Simulation summary

According to GGA-PBE, Sb2Ba2CuO6 (I4/mmm) has a V/N of 16.7 A^3/atom. At the PET-OMAD-S (machine-learned potential) level, Hf4C3N (R-3m) (under biaxial strain of +1% in the (0001) plane) shows a V/N of 12.2 A^3/atom. At the PET-OMat-S (machine-learned potential) level, Cu12Sn3Sb (Pmm2) (under biaxial strain of -0.75% in the (001) plane) shows a V/N of 14.5 A^3/atom. According to Stillinger-Weber (force field), ordered ZnS0.5Se0.5 (P3m1) (under biaxial strain of -1.2% in the (0001) plane) has a V/N of 21.1 A^3/atom. At the WC level, CoSi (P63/mmc) shows a V/N of 12.1 A^3/atom. According to GGA-PBE, HgZn5S5Te (P3m1) has a V/N of 22.5 A^3/atom. According to GGA-PBEsol, SnSi5Ge6 (Pmm2) (-0.5% [100] uniaxial strain) has a V/N of 22.2 A^3/atom. According to GGA-PBEsol, La2TiScO6 (R-3) has a V/N of 12.6 A^3/atom. At the GGA-PBEsol level, NbPbC2 (P-3m1) shows a V/N of 16.4 A^3/atom. According to SevenNet-l3i5+D3(BJ) (machine-learned potential), Mg4CdO5 (Immm) has a V/N of 10.2 A^3/atom. According to GGA-PBEsol, NbWAl10 (R-3) has a V/N of 15.6 A^3/atom. According to GGA-PBE, InGa2SbAs2 (P3m1) has a V/N of 27.8 A^3/atom. As measured, TiN (Fm-3m) has a volume of 9.51 Å³/atom (diffraction). According to MEAM (force field), delta-TiN has a V/N of 9.5 A^3/atom. In experiments on CsNaSe (P4/nmm), the volume is 33.56 Å³/atom (diffraction). At the GGA-PBEsol level, CsNaSe (P4/nmm) shows a V/N of 32.6 A^3/atom. According to GGA-PBEsol, Na6Cl5I (Cmmm) has a V/N of 24.0 A^3/atom. At the PET-OMat-S (machine-learned potential) level, ordered YSc0.5Al0.5N2 (R-3m) (under biaxial strain of +1.5% in the (10-10) plane) shows a V/N of 12.6 A^3/atom.